Compound  Symmetry  Method  Calculated band gap [eV]  measured
ZnTe  P6422  DD-r²SCANH with spin-orbit coupling  1.4  ZnTe (F-43m): band gap = 2.39 eV (2 K)